Crystal & Symmetry & System & experiment & Theory & Remark & Highest zone-center phonon frequency [cm⁻¹] \\
\hline
orthorhombic copper germanate & - & - & highest zone-centre phonon 890.9 cm⁻¹ (orthorhombic, non-dimerized, single crystal, inelastic neutron scattering) & HSE06+D3(BJ) & not the ground state; without LO-TO splitting & 900 \\
bismuth oxyselenide & #139 & - & - & DFT-PBEsol & without LO-TO splitting & 433 \\
TiIn & #123 & on the lattice of MnIn & - & DFT-PBEsol & without LO-TO splitting & 307 \\
delafossite silver aluminate & #166 & - & highest zone-centre phonon 711 cm⁻¹ (3-layer polytype, powder, Raman) & DFT (r2SCAN) & without LO-TO splitting & 713 \\